{"compound": "KCu4As2", "space_group": "R-3m", "method": "r²SCAN+rVV10", "crystal density [g/cm^3]": 6.01, "decomposition energy (negative if stable) [meV per atom]": -15, "cohesive energy [eV/atom]": 3.59, "electronic density of states at the Fermi level N(EF) [per eV per atom]": 0.28}
{"compound": "K4Cu4AlF15", "space_group": "P-1", "method": "r²SCAN", "magnetization M [Bohr magnetons per atom]": 0.00}
{"compound": "K2Cu2ZrTe4", "space_group": "P42/nnm", "method": "HSE", "computed energy gap [eV]": 2.17}
{"compound": "phosphorus (P)", "space_group": "#166", "method": "optB86b-vdW", "volume per atom [Å^3/atom]": 16.2, "experiment": "P (Cmce): volume 19.03 Å³/atom (293 K, diffraction)"}
{"compound": "emplectite BiCuS2", "method": "HSE", "computed minimum direct energy gap [eV]": 1.47, "computed electronic band gap Eg with SOC included [eV]": 1.07, "experiment": "band gap 1.65 eV (approximate value), band gap 1.65 eV"}
{"compound": "wurtzite MgS", "space_group": "P63mc", "method": "HSE", "magnetization M [Bohr magnetons per atom]": 0.00}
{"compound": "K2AgCuO4", "space_group": "#71", "method": "r²SCAN", "bulk modulus B0 [GPa]": 36}
{"compound": "SrRhSn2", "space_group": "#63", "method": "GGA-PBE", "volume per atom [Å^3/atom]": 24.9}
{"compound": "BaCu2Cd(CN)4", "space_group": "#123", "method": "r²SCAN", "volume per atom [Å^3/atom]": 19.9}
{"compound": "Tl3AgTe2", "space_group": "#11", "method": "HSE", "computed energy gap [eV]": 0.64}
{"compound": "NaGaSe2", "space_group": "#122", "method": "HSE", "computed minimum direct energy gap [eV]": 2.81}
{"compound": "Ge2O3Br2", "space_group": "#148", "method": "r²SCAN+D4", "E_form [eV/atom]": -1.30}
{"compound": "cupric bromide (CuBr2)", "space_group": "#122", "method": "r²SCAN+rVV10", "highest magnetic moment on any atom [μB]": 0.43, "net magnetization [T]": 0.00, "magnetic energy difference ΔE = E_other − EFM (lowest-energy other order) [meV per magnetic atom]": -18.6, "experiment": "CuBr2 (C2/m): ordered moment 0.39 μB (for Cu, 1.8 K, neutron powder diffraction)"}
{"compound": "Li9Mn4Ti3O16", "space_group": "#1", "method": "r²SCAN", "volume per atom [Å^3/atom]": 8.8}
{"compound": "FeRh3O6", "space_group": "#146", "method": "r²SCAN+U", "E_form [eV/atom]": -1.14}
{"compound": "Ti2Ge3O10", "space_group": "Pmn21", "method": "r²SCAN", "computed energy gap [eV]": 2.15}